First-principles data

Task: estimate the PET-OMAD-S (machine-learned potential) result for ordered CaMgSi0.5Ge2.5 (Pm).
Answer: volume 23.6 Å³ per atom

Q: What does hybrid DFT (HSE06) give for MnAu5 (P-62m)?
A: The net moment is 0.77 μB per atom.

Task: estimate the RS-DDH result for CsLiCdSe2 (cesium lithium cadmium selenide) (I-4m2).
Answer: theoretical band gap 2.92 eV

Task: estimate the DFT (r2SCAN) result for SrMgAl intermetallic (P4/nmm).
Answer: resistivity from phonons at 300 K (in the basal plane) 15.05 μΩ cm, resistivity from phonons at 300 K (along c) 92.83 μΩ cm, electron-phonon coupling constant λ 0.282 and electrons' mean free path at 300 K 9.275 nm

Q: What does DFT (r2SCAN) give for tetragonal NbO4Y (+2.4% (001) biaxial strain)?
A: The volume is 12.8 Å³ per atom.
Experimentally, unstrained NbO4Y (C2/c) has a volume of 12.22 Å³/atom (diffraction).

Q: What does HSE12 give for TaNbWCu3 intermetallic (Pm)?
A: The density of states within about 0.2 eV of the Fermi level is 0.543 states/eV per atom.

Task: estimate the hybrid DFT (HSE06) result for Ba (Im-3m) (-3% biaxial strain in the (001) plane).
Answer: theoretical band gap 0.00 eV
In experiments on unstrained Ba (Im-3m), the band gap is 0 eV (a metal, no gap).

Task: estimate the r2SCAN+D4 result for Mg2C3 (magnesium carbide) (C2/m) (+3.6% uniaxial deformation along [001], cell otherwise fixed).
Answer: energy relative to the unstrained cell 7.371 meV/atom and uniaxial stress, positive in tension 5.964 GPa

Task: estimate the PET-OMAD-S (machine-learned potential) result for MgPtCuIn intermetallic (F-43m).
Answer: volume 16.0 Å³ per atom

Q: What does rVV10 give for BiAsSe3 (R3m)?
A: The shear modulus (Hill average) is 23.13 GPa, the Young's modulus (Hill average) is 58.40 GPa, the elastic constant C11 is 87.07 GPa, the elastic constant C12 is 28.80 GPa and the elastic constant C13 is 26.16 GPa.

Task: estimate the DFT (PBEsol) result for Si (Ia-3) (+1.5% (110) biaxial strain) (remark: without LO-TO splitting).
Answer: top optical phonon 443 cm⁻¹
Experimentally, unstrained Si (diamond cubic, Fd-3m) has a highest zone-centre phonon of 520 cm⁻¹ (single crystal, micro-Raman).

Q: What does hybrid DFT (HSE06) give for V4TiO8 (vanadium titanium oxide) (C2/m) (using the Al4TiO8 cell parameters)?
A: The largest spin moment on one atom is 1.637 μB.

Q: What does hybrid DFT (HSE06) give for RbSe4TeTl (Cm)?
A: The theoretical smallest direct gap is 1.592 eV.

Task: estimate the DFT-LDA result for chalcopyrite AgGaSe2 (I-42d) (at 6 GPa).
Answer: volume 22.0 Å³ per atom
When AgGaSe2 (I-42d) at ambient pressure is measured, the volume is 24.26 Å³/atom (diffraction).

Q: What does r2SCAN+SOC give for ordered Hf1.5Zr0.5CN (P4/mmm)?
A: The volume is 12.1 Å³ per atom.

Task: estimate the PET-OMat-S (machine-learned potential) result for RuCo2Ag intermetallic (P3m1) (external pressure of 9 GPa).
Answer: lowest optical phonon at the zone centre (negative if imaginary) 70.67 cm⁻¹

Q: What does DFT (PBEsol) give for GeSe2 (P41212)?
A: The static permittivity is 14.3.

Q: What does rSCAN give for PdNiSi2 (palladium nickel silicide) (Pmn21) (remark: doubtful: it includes the strain energy of another functional's geometry)?
A: The energy of formation is -0.43 eV per atom.

Q: What does hybrid DFT (HSE06) give for Sr2MgI6 (strontium magnesium iodide) (C2/m)?
A: The theoretical band gap is 4.18 eV.

Q: What does RPA@r2SCAN give for NiPtF6 (nickel platinum fluoride) (R-3)?
A: The energy of formation is -1.61 eV per atom.

Task: estimate the DFT (r2SCAN) result for BaMgIn3 intermetallic (I-4m2) (+1% (001) biaxial strain) (remark: without LO-TO splitting).
Answer: top optical phonon 188 cm⁻¹

Task: estimate the DFT (r2SCAN) result for ordered BaAl0.5Ga1.5O4 (P1).
Answer: mean electronic relative permittivity 3.110 and long-wavelength refractive index (mean over directions) 1.764

Q: What does GAM give for CsO (cesium oxide) (Cmce) (uniaxial strain ∥ [010]: +2.25%)?
A: The lowest optical phonon at the zone centre (negative if imaginary) is 28.43 cm⁻¹, the mean electronic relative permittivity is 3.219 and the long-wavelength refractive index (mean over directions) is 1.794.

Q: What does WC give for Ti2IrCu5 (C222) (remark: doubtful: it includes the strain energy of another functional's geometry)?
A: The energy of formation is -0.22 eV per atom.